Simulation summary

compound  symmetry  case  lab value  theory  result
2H-MoTe2  P63/mmc  +1% uniaxial strain along [0001]  unstrained MoTe2 (P63/mmc): thermal conductivity 19 W/(m K) (single crystal, in the basal plane, 300 K, beam-offset TDTR), thermal conductivity 2.5 W/(m K) (single crystal, along c, 300 K, TDTR)  r2SCAN+rVV10  lowest optical phonon at the zone centre (negative if imaginary) 22.20 cm⁻¹; mean lattice thermal conductivity at 300 K 18.70 W/(m K); lattice thermal conductivity across the c axis at 300 K 27.03 W/(m K); lattice thermal conductivity along the c axis at 300 K 2.056 W/(m K); mean lattice thermal conductivity at 300 K with a single isotope of each element 20.00 W/(m K)
AuAlSiSe4  I-4  -  -  PET-OMat-S (machine-learned potential)  lowest optical phonon at the zone centre (negative if imaginary) 30.15 cm⁻¹
AlHfZr2  P4/mmm  -  -  HSE06 hybrid DFT  lowest optical phonon at the zone centre (negative if imaginary) 143.7 cm⁻¹
C4Mo2SiTi  P3m1  -  -  r2SCAN meta-GGA  lowest optical phonon at the zone centre (negative if imaginary) 114.5 cm⁻¹